GaY2Ag in Fm-3m, cubic, lattice parameters set to MgY2Ag values | HSE12s | calculated energy band gap: 0.0 eV
LaTi2Si2N in I4/mmm, tetragonal | HISS | calculated energy band gap: 0.0 eV
NaSnAs in P6_3mc, hexagonal | r2SCAN+D3(BJ) | calculated energy band gap: 0.5 eV [experiment: band gap = 0.65 eV (powder, diffuse reflectance)]
Fe2Al in P-3m1, trigonal | HSEsol | calculated energy band gap: 0.0 eV
KRbLi2ZrTe4 in P2 | HSE06 hybrid DFT | calculated energy band gap: 2.3 eV
ordered Ga0.2Al0.8P0.2As0.8 in Imm2, orthorhombic | rMS-RPBEl | calculated energy band gap: 1.7 eV
Ba2MgF6 in P-3m1, trigonal | HSE06 hybrid DFT | calculated energy band gap: 9.6 eV
SbTaO4 in Pnc2, orthorhombic | HSE06 hybrid DFT | calculated energy band gap: 4.0 eV [experiment: SbTaO4 (phase not stated): band gap = 3.7 eV (powder)]
Na2AgAsO4 in I-4, tetragonal | r2SCAN+D3(BJ) | calculated energy band gap: 1.6 eV
Ti4W5 in P-3m1, trigonal | HSE06 hybrid DFT | calculated energy band gap: 0.0 eV
In2GeSTe2 in P3m1, trigonal | HSE06 hybrid DFT | calculated energy band gap: 0.0 eV
ordered Cs0.25Rb0.75PbBr3 in Pm, monoclinic | r2SCAN+rVV10 | calculated energy band gap: 3.2 eV